First-principles data

crystal & symmetry & system & method & remark & result & observed \\
\hline
RhGe & P6/mmm & no spin & r2SCAN & - & cell volume per atom 16.5 Å^3/atom & RhGe (Pnma): volume 15.01 Å³/atom (diffraction) \\
K$_{2}$Pd$_{6}$Sb & C2/m & - & r2SCAN & - & formation energy -0.15 eV per atom & - \\
LiNiP & P4/nmm & - & r2SCAN+rVV10 & - & cell volume per atom 13.1 Å^3/atom & - \\
Ba$_{2}$Pa$_{6}$OsIr & Fm$\bar{3}$m & - & r2SCAN & - & cell volume per atom 32.2 Å^3/atom & - \\
Nb$_{3}$Os$_{2}$CuSn$_{3}$ & Cc & (20$\bar{1}$)-oriented surface & r2SCAN & may be polar & surface energy σ 2.06 J m⁻² & - \\
PaRhSi3 & I4mm & - & r2SCAN & - & formation energy -0.68 eV per atom & - \\
ZnGa$_{2}$ZrN$_{4}$ & R3m & - & HSE06 & - & calculated VBM–CBM gap 2.91 eV & - \\
beryllium in Al$_{14}$Ga$_{22}$N$_{36}$ & - & - & VASP (PBE+U) & - & trap level above the valence band edge 0.7426 eV; base-10 logarithm of the hole capture coefficient -4.45 cm³/s; E$_{PL}$ 2.31 eV; radiative electron capture rate constant 0.206 10⁻¹³ cm³/s & - \\
KAs$_{4}$O$_{6}$Cl & P6/mmm & - & r2SCAN & - & high-frequency dielectric constant ε$_{∞}$ (r2SCAN) 3.55 & - \\
Na3PO4 & I-42m & - & r2SCAN & - & cell volume per atom 12.7 Å^3/atom & - \\
Sr$_{3}$PO$_{4}$N & Fmm2 & - & an estimate of Eu²⁺'s light (r2SCAN+U ΔSCF and a learned potential's force constants) & - & estimated energy difference between the Eu(II) absorption and emission maxima 0.31 eV; estimated FWHM of the Eu²⁺ emission band at 300 K 229 meV & - \\
orthorhombic HgO & - & - & r2SCAN & - & formation energy -0.40 eV per atom & formation enthalpy -91 kJ/mol (red, 298 K) \\
LaNiBi & P63/mmc & - & PBE & - & cell volume per atom 25.3 Å^3/atom & - \\
PbSbO$_{2}$I & I4mm & - & rev-vdW-DF2 & - & density 7.53 g/cm3; energy above the lowest-energy combination of other phases 58 meV atom⁻¹ & - \\
Σ5(210) iridium grain boundary containing two B impurity atoms & - & - & our DFT code (PBE) & - & γ$_{GB}$ 0.209 J m⁻²; solute segregation energy -1.40 eV per solute; excess volume per GB area ΔV/A 0.567 Å & - \\
alluaudite-type Na$_{3}$In$_{2}$(PO$_{4}$)$_{3}$ & - & - & r2SCAN & - & density 4.04 g/cm3; energy above the lowest-energy combination of other phases -20 meV atom⁻¹; E$_{coh}$ per atom 4.97 eV per atom & density 4.048 g/cm³ (monoclinic, X-ray density) \\